crystal, space group, case, theory, remark, result, experiment
rock-salt PbTe, -, "Te_Pb (q = 0) center, supercell size: 32 atoms", r²SCAN, -, calculated widest gap near the Fermi level 0.204 eV; calculated gap between filled and empty levels 0.000 eV, undoped PbTe (Fm-3m): band gap = 0.3 eV (approximate)
tetragonal ordered KTa0.5Nb0.5O3, P4/mmm, -, LAK, -, calculated widest gap near the Fermi level 2.144 eV; calculated gap between filled and empty levels 2.144 eV, KTa0.5Nb0.5O3 (alloy): band gap = 3.6 eV
trigonal ordered Ge0.5Si0.5C, P3m1, "Si_i (q = 0) center, supercell size: 36 atoms", PBEsol, doubtful, calculated widest gap near the Fermi level 0.280 eV, -
RbLiCu2Te2, P-3m1, -, PBE, -, calculated widest gap near the Fermi level 0.706 eV; calculated gap between filled and empty levels 0.706 eV, -
rhombohedral Ga2ScInO6, R3, -, AM05, -, calculated widest gap near the Fermi level 2.925 eV; calculated gap between filled and empty levels 2.925 eV, -
KBe2BO3F2, R32, "neutral Be vacancy, 36-atom cell", HSE06@PBE, doubtful, calculated widest gap near the Fermi level 4.082 eV, undoped KBe2BO3F2 (R32): optical gap = 8.43 eV (UV absorption edge)
rhombohedral perovskite CsGeBr3, -, "Al_Ge center, substitution level 1/7", r²SCAN, -, calculated widest gap near the Fermi level 1.309 eV; calculated gap between filled and empty levels 0.084 eV, -
alpha-AlLiO2, -, -, PBEsol, -, calculated widest gap near the Fermi level 6.726 eV; calculated gap between filled and empty levels 6.726 eV, -
trigonal Al3P2As, P3m1, "Ge_Al center (next to 4 P), substitution level 1/12", PBEsol, doubtful, calculated widest gap near the Fermi level 0.551 eV, -
monoclinic ordered WSe1.25S0.75, Cm, "Bi_S center (site 1 of 3), substitution level 1/6", PBE0, -, calculated widest gap near the Fermi level 0.929 eV; calculated gap between filled and empty levels 0.000 eV, -
monoclinic ThTe2I2, C2/m, -, HSEsol, -, calculated widest gap near the Fermi level 1.503 eV; calculated gap between filled and empty levels 1.503 eV, -
trigonal ordered Ge0.2Si0.8C, P3m1, "Bi_Si center (site 2 of 4), substitution level 1/16", PBE, -, calculated widest gap near the Fermi level 1.174 eV; calculated gap between filled and empty levels 0.000 eV, -
Ba2ZnMoO6, Fm-3m, "neutral Zn vacancy, 40-atom cell", HSEsol, -, calculated widest gap near the Fermi level 3.154 eV; calculated gap between filled and empty levels 0.000 eV; net spin moment of the cell 2 μB; largest spin moment on one atom 0.155 μB, -
WMoSeTe3, P3m1, "Cl substituting for Se, 1 in 4", rev-vdW-DF2, doubtful, calculated widest gap near the Fermi level 0.475 eV, -
Sc2InAlN4, Pmmm, "neutral In-on-Sc antisite, 32-atom cell", r2SCANh, -, calculated widest gap near the Fermi level 2.373 eV; calculated gap between filled and empty levels 2.373 eV, -
wurtzite AlN, P63mc, "C substituting for N, 1 in 18", HSE06@PBE, -, calculated widest gap near the Fermi level 3.547 eV; calculated gap between filled and empty levels 1.298 eV; largest spin moment on one atom 0.175 μB, "undoped AlN (2H, P63mc): band gap = 6.2 eV (direct)"
trigonal ordered W0.5Mo0.5S1.5Se0.5, P3m1, -, r2SCAN+rVV10, -, calculated widest gap near the Fermi level 0.844 eV; calculated gap between filled and empty levels 0.844 eV, -
γ-P3N5, Imm2, -, PBEsol, -, calculated widest gap near the Fermi level 2.601 eV; calculated gap between filled and empty levels 2.601 eV, "P3N5 (amorphous): optical gap = 5.1 eV (film, approximate value)"
SrHfO3, Pnma, -, r2SCAN+D3(BJ), -, calculated widest gap near the Fermi level 4.783 eV; calculated gap between filled and empty levels 4.783 eV, "SrHfO3 (Pnma): band gap = 6.1 eV (film, spectroscopic ellipsometry)"
orthorhombic ordered W0.75Mo0.25S2, Pmm2, "S_W (q = 0) center (site 2 of 3), supercell size: 24 atoms", GFN1-xTB (tight binding), -, calculated widest gap near the Fermi level 0.352 eV; calculated gap between filled and empty levels 0.275 eV, "W0.75Mo0.25S2 (alloy, P63/mmc): band gap = 2.27 eV (1 layer, 300 K, scanning tunnelling spectroscopy)"
tetragonal Al2GaPAs2, I-4m2, "Se_As center, 25% Se substitution", LDA, -, calculated widest gap near the Fermi level 1.323 eV; calculated gap between filled and empty levels 0.000 eV, -
CuPt-ordered In0.5Al0.5P, R3m, "P_In (q = 0) center, supercell size: 28 atoms", revTPSS, -, calculated widest gap near the Fermi level 0.899 eV; calculated gap between filled and empty levels 0.611 eV, "In0.5Al0.5P (alloy, F-43m): smallest direct gap = 2.69 eV (film, 5 K)"
triclinic Al3Na7O8, P-1, "Vac_Na (q = 0) center (site 4 of 7), supercell size: 36 atoms", r2SCAN+rVV10, -, calculated widest gap near the Fermi level 3.431 eV; calculated gap between filled and empty levels 0.015 eV, -
sulvanite-type TaCu3S4, P-43m, "Se_S center, substitution level 1/16", revTPSS, -, calculated widest gap near the Fermi level 1.920 eV; calculated gap between filled and empty levels 1.920 eV, "undoped TaCu3S4 (sulvanite, P-43m): band gap = 2.75 eV"
tetragonal GaIn5P6, P-4m2, -, PBEsol, -, calculated widest gap near the Fermi level 0.649 eV; calculated gap between filled and empty levels 0.649 eV, -
monoclinic ordered In0.4Ga0.4Al0.2P, Cm, -, LDA, -, calculated widest gap near the Fermi level 1.243 eV; calculated gap between filled and empty levels 1.243 eV, -
rhombohedral ordered Cd0.5Zn0.5Se0.5Te0.5, R3m, "Cd_Te (q = 0) center, supercell size: 28 atoms", PBEsol, "doubtful: the moment doesn't fit the electron count, so bands are partly filled on this k-mesh", calculated widest gap near the Fermi level 1.108 eV; calculated gap between filled and empty levels 0.000 eV, -
orthorhombic TaScBa2O6, Amm2, "P_O center (next to 2 Ta), 16.7% P substitution", r2SCANh, -, calculated widest gap near the Fermi level 0.561 eV; calculated gap between filled and empty levels 0.000 eV; net spin moment of the cell 1 μB; largest spin moment on one atom 0.362 μB, "undoped TaScBa2O6 (Fm-3m): band gap = 4.66 eV (powder, diffuse reflectance)"
CO2, Ima2, -, LDA, -, calculated widest gap near the Fermi level 6.939 eV; calculated gap between filled and empty levels 6.939 eV, -
tetragonal PbTiO3, P4mm, -, HSE06, -, calculated widest gap near the Fermi level 3.222 eV; calculated gap between filled and empty levels 3.222 eV, -
triclinic AlScYN3, P1, -, revTPSS, -, calculated widest gap near the Fermi level 0.356 eV; calculated gap between filled and empty levels 0.356 eV, -
ScGaAl6N8, C2/m, "C substituting for N (next to 4 Al and 2 Ga), 12.5% C", SCAN, -, calculated widest gap near the Fermi level 2.722 eV; calculated gap between filled and empty levels 0.000 eV, -